Calculated properties

CaO, sheet by HSE -> calculated smallest direct gap 3.585 eV
4H-silicon carbide, initial space group P63mc, form 1 by HSE06@PBE -> calculated smallest direct gap 4.400 eV; vs measured: SiC (cubic, F-43m): smallest direct gap 6.0 eV (300 K)
monoclinic ordered Mg0.5Cd0.25Zn0.25O (space group Pm), [001]–[010] shear strain: +1.12% by r²SCAN -> strain energy per atom 0.151 meV per atom, stress in shear 0.338 GPa
monoclinic LaLuNbO8Ta (space group P2) by PBE0@PBE -> calculated smallest direct gap 6.457 eV
trigonal Co2Ir (space group P3m1) by GGA-PBE -> lattice parameter a 2.644 angstrom, unit-cell parameter c 12.29 angstrom, ρ_calc 13.84 g cm⁻³, mean nearest-neighbour distance 2.528 angstrom, shortest bond length from Ir to its first coordination sphere 2.588 angstrom, maximum first-shell bond length around iridium 2.644 angstrom
rhombohedral BiLi4Nb2O12Ta (space group R3), uniaxial [0001] strain of +3% by optB88-vdW -> electron band mass 2.38 mₑ
trigonal GeSSe (space group P3m1) by r²SCAN (remark: doubtful: it includes the strain energy of another functional's geometry) -> formation energy -0.2 eV atom⁻¹
rhombohedral MnS3Sb (space group R-3), -0.8% biaxial strain parallel to (0001) by rVV10 -> total magnetic moment per atom 0.0 μ_B/atom
RuAuGe2 (space group Pmn21) by PET-OMat-S (machine-learned potential) -> bulk modulus 126 GPa
cubic Fe (iron) (space group Fm-3m) by MACE-MPA-0 (machine-learned potential) -> volume per atom 10 Å3/atom; vs measured: volume 11.58 Å³/atom (diffraction)
YScInN3 (space group Cmmm) by rSCAN (remark: doubtful: it includes the strain energy of another functional's geometry) -> energy difference ΔE with respect to the I4mm ordered configuration 11.87 meV per atom
orthorhombic ordered LiGaSe0.5Te1.5 (space group Fmm2) by MACE-MPA-0 (machine-learned potential) (remark: without LO-TO splitting) -> ω_max(Γ) 228 1/cm
cubic AlCr4LiS8 (space group F-43m) by GGA-PBE -> total magnetic moment per atom 0.9 μ_B/atom
CoAu2InBi (space group P3m1) by r²SCAN (remark: doubtful: it includes the strain energy of another functional's geometry) -> formation energy 0.1 eV atom⁻¹
hexagonal AsCdTb (space group P-6m2) by LDA (remark: doubtful) -> near-Fermi-level density of states (DOS, window half-width ≈ 0.2 eV) 1.958 states/eV per atom
monoclinic CN5Ti6 (space group C2/m) by r²SCAN -> volume per atom 10 Å3/atom